[PET-MAD-S 1.6 (machine-learned potential)] monoclinic Cu₂CdGeSSe₃ (Cm, monoclinic), at 1 GPa (remark: without LO-TO splitting): highest zone-center phonon frequency = 327 cm⁻¹
[GGA-PBEsol] orthorhombic MgCd₂S₃ (Immm, orthorhombic), [010], [001] shear strain component = +4.5% (remark: without LO-TO splitting): highest zone-center phonon frequency = 257 cm⁻¹
[HSE12] Cs₂KCuF₆ double perovskite, -2.4% (111) biaxial strain, out-of-plane dimension fixed (remark: without LO-TO splitting): highest zone-center phonon frequency = 527 cm⁻¹
[r²SCAN] LaAuZnP2 (P3m1), on the lattice of LaAuZnAs2 (remark: without LO-TO splitting): highest zone-center phonon frequency = 252 cm⁻¹
[GGA-PBEsol] trigonal LaHfPt₂Ge₂ (P3̄m1, trigonal) (remark: without LO-TO splitting): highest zone-center phonon frequency = 218 cm⁻¹
[r²SCAN] monoclinic Mg₃ZnSe₃Te (Pm, monoclinic) (remark: without LO-TO splitting): highest zone-center phonon frequency = 297 cm⁻¹
[HSE12] MgZrIrCo (F-43m), -1.5% biaxial strain in the (110) plane (remark: without LO-TO splitting): highest zone-center phonon frequency = 337 cm⁻¹
[r²SCAN] cubic K₄Ta₃NbO₁₂ (Im3̄m, cubic) (remark: without LO-TO splitting): highest zone-center phonon frequency = 891 cm⁻¹
[GGA-PBEsol] LiNaHgF6 (P312) (remark: without LO-TO splitting): highest zone-center phonon frequency = 419 cm⁻¹
[GGA-PBEsol] tetragonal PbZn₄SSe₄ (I4̄m2, tetragonal) (remark: without LO-TO splitting): highest zone-center phonon frequency = 288 cm⁻¹
[HSE] Rb2PbCd2Se4 (C2/m) (remark: without LO-TO splitting): highest zone-center phonon frequency = 199 cm⁻¹
[r²SCAN] orthorhombic Ca₃S₂Se (Immm, orthorhombic) (remark: without LO-TO splitting): highest zone-center phonon frequency = 246 cm⁻¹
[r²SCAN] monoclinic Sr₂P₂O₂S₃ (C2/m, monoclinic) (remark: without LO-TO splitting): highest zone-center phonon frequency = 932 cm⁻¹
[HSE] cubic MgTiCuZn (F4̄3m, cubic), biaxially strained by +2% in the (110) plane (remark: without LO-TO splitting): highest zone-center phonon frequency = 286 cm⁻¹
[r2SCAN+D3(BJ)] monoclinic TaNbPt₂S₆Se₂ (Cm, monoclinic), biaxially strained by -1.5% in the (001) plane (remark: without LO-TO splitting): highest zone-center phonon frequency = 415 cm⁻¹
[r²SCAN] monoclinic V₃IrRh₂ (C2/m, monoclinic) (remark: without LO-TO splitting): highest zone-center phonon frequency = 253 cm⁻¹
[HSE12s] zhangpeishanite (BaFCl), [001], [110] shear strain component = +1.2% (remark: without LO-TO splitting): highest zone-center phonon frequency = 284 cm⁻¹
[MACE-MPA-0 (machine-learned potential)] tetragonal La₄Pb₃SiO₄ (I4mm, tetragonal) (remark: without LO-TO splitting): highest zone-center phonon frequency = 463 cm⁻¹
[r²SCAN] tetragonal RbKCaH₄ (I4mm, tetragonal), [001], [100] shear strain component = +5.4% (remark: without LO-TO splitting): highest zone-center phonon frequency = 1211 cm⁻¹
[GGA-PBEsol] CdP2 (Pna21), +2.4% biaxial strain in the (001) plane (remark: without LO-TO splitting): highest zone-center phonon frequency = 450 cm⁻¹ [observed: unstrained CdP2 (P43212): highest zone-centre phonon 465.7 cm⁻¹ (single crystal, infrared reflectance)]
[PET-OMAD-S (machine-learned potential)] hexagonal HfPt₂Ga (P6₃/mmc, hexagonal) (remark: without LO-TO splitting): highest zone-center phonon frequency = 216 cm⁻¹
[PBEsol+U] hexagonal scandium disilicide (ScSi₂) (P6/mmm, hexagonal), at the lattice parameters of YSi₂ (remark: without LO-TO splitting): highest zone-center phonon frequency = 411 cm⁻¹
[GGA-PBEsol] WRu5 (P-62m) (remark: without LO-TO splitting): highest zone-center phonon frequency = 244 cm⁻¹
[r²SCAN] cubic IrCd₂ (Fm3̄m, cubic), at the lattice parameters of IrIn₂ (remark: without LO-TO splitting): highest zone-center phonon frequency = 140 cm⁻¹
[GGA-PBEsol] trigonal Cd₂BeSSe₂ (P3m1, trigonal) (remark: without LO-TO splitting): highest zone-center phonon frequency = 584 cm⁻¹
[PET-OMAD-S (machine-learned potential)] CdGa4Sb4Se (R3m) (remark: without LO-TO splitting): highest zone-center phonon frequency = 236 cm⁻¹
[GGA-PBEsol] CsIrS2 (R3m) (remark: without LO-TO splitting): highest zone-center phonon frequency = 340 cm⁻¹
[r²SCAN] orthorhombic zinc monoarsenide, at 8 GPa (remark: without LO-TO splitting): highest zone-center phonon frequency = 279 cm⁻¹
[HSE] trigonal ZnCd₂Se₃ (P3m1, trigonal), under uniaxial strain of -3% in the [0001] direction (remark: without LO-TO splitting): highest zone-center phonon frequency = 236 cm⁻¹
[rVV10] rhombohedral Si₂S₃ (R3̄m, rhombohedral), at the lattice parameters of Ge₂S₃ (remark: without LO-TO splitting): highest zone-center phonon frequency = 399 cm⁻¹
[r²SCAN] K2TeBr4I2 (I4/m), +3% biaxial strain in the (001) plane, other dimensions held (remark: without LO-TO splitting): highest zone-center phonon frequency = 173 cm⁻¹
[r²SCAN] trigonal YSc₂S₃ (P3̄m1, trigonal) (remark: without LO-TO splitting): highest zone-center phonon frequency = 313 cm⁻¹